Simulation summary

When Nb12Mn3Fe in Fm-3 (double counting: fixed, bands: r2scan, kelvin: 600) is calculated with r2SCAN+DMFT at 600 K with a fixed double counting, paramagnetic, the paramagnet's gap by DMFT is 0.0 eV, the mass enhancement by DMFT is 1.22, the electronic heat capacity coefficient γ by DMFT, per formula unit is 38.1 mJ/(mol K²), the paramagnet's largest lasting local moment along one axis by DMFT is 0.48 μB and the largest instantaneous local moment along one axis by DMFT is 2.13 μB.
We ran r2SCAN+DMFT at 600 K with a fixed double counting, paramagnetic on Mn3Fe2SiC in Fd-3m (double counting: fixed, bands: r2scan, kelvin: 600) and found that its paramagnet's gap by DMFT is 0.0 eV.
When FeGe2 in Fm-3m is calculated with PBEsol+DMFT at 600 K with a fixed double counting, paramagnetic, the paramagnet's gap by DMFT is 0.0 eV, the mass enhancement by DMFT is 1.91, the electronic heat capacity coefficient γ by DMFT, per formula unit is 14.8 mJ/(mol K²), the largest instantaneous local moment along one axis by DMFT is 1.88 μB and the paramagnet's largest lasting local moment along one axis by DMFT is 0.92 μB. Experiment gives FeGe2 (I4/mcm) a band gap of 0 eV (metallic, no gap).
When VRh in Pm-3m (double counting: fixed, bands: pbesol, kelvin: 600) is calculated with PBEsol+DMFT at 600 K with a fixed double counting, paramagnetic, the paramagnet's gap by DMFT is 0.0 eV, the mass enhancement by DMFT is 1.85, the electronic heat capacity coefficient γ by DMFT, per formula unit is 27.0 mJ/(mol K²), the paramagnet's largest lasting local moment along one axis by DMFT is 1.11 μB and the largest instantaneous local moment along one axis by DMFT is 2.14 μB.